- Pb4GeSn3 (space group Amm2), -2.4% biaxial strain in the (010) plane: DFT-LDA (remark: without LO-TO splitting) highest-frequency Γ mode without LO–TO splitting 201 cm-1
- MgCdZn4Se2Te4 (space group C222), +1.2% shear strain between [100] and [010]: GGA-PBEsol (remark: without LO-TO splitting) highest-frequency Γ mode without LO–TO splitting 287 cm-1
- Au4Ca2Ba2As3P (space group Cm, #8), external pressure of 2 GPa: r²SCAN (remark: without LO-TO splitting) highest-frequency Γ mode without LO–TO splitting 274 cm-1
- ZnLiSr (space group P4/nmm, #129): HSE (remark: doubtful: it relaxed to a cell whose proportions differ from the given one's by over 8%; without LO-TO splitting) highest-frequency Γ mode without LO–TO splitting 286 cm-1
- Cd4ZnSSe4 (space group Imm2, #44), [100], [010] shear strain component = +3%: Stillinger-Weber (force field) (remark: without LO-TO splitting) highest-frequency Γ mode without LO–TO splitting 411 cm-1
- Rb2BaPtO4 (space group I-4m2), on the lattice of K2BaPtO4: MACE-MPA-0 (machine-learned potential) (remark: without LO-TO splitting) highest-frequency Γ mode without LO–TO splitting 624 cm-1
- Mg3ZnS3Se (space group R3m, #160), (11-20)-plane biaxial strain: +1%: r²SCAN (remark: without LO-TO splitting) highest-frequency Γ mode without LO–TO splitting 392 cm-1
- BaAu3In (space group I4mm): PET-MAD-S 1.6 (machine-learned potential) (remark: without LO-TO splitting) highest-frequency Γ mode without LO–TO splitting 169 cm-1
- TlV2 (space group I4/mmm, #139): r²SCAN (remark: without LO-TO splitting) highest-frequency Γ mode without LO–TO splitting 299 cm-1
- SnMgCa2N (space group P4/mmm, #123): GGA-PBEsol (remark: without LO-TO splitting) highest-frequency Γ mode without LO–TO splitting 599 cm-1
- NbInO4 (space group F-43m, #216), same cell size and shape as YNbO4: r2SCAN+D3(BJ) (remark: without LO-TO splitting) highest-frequency Γ mode without LO–TO splitting 879 cm-1 [experiment: unstrained NbInO4 (P2/c): highest zone-centre phonon 817 cm⁻¹ (powder, Raman spectroscopy)]
- TaLuSe4 (space group P2/c, #13), uniaxially strained by -3% along [010]: PET-OMat-S (machine-learned potential) (remark: without LO-TO splitting) highest-frequency Γ mode without LO–TO splitting 259 cm-1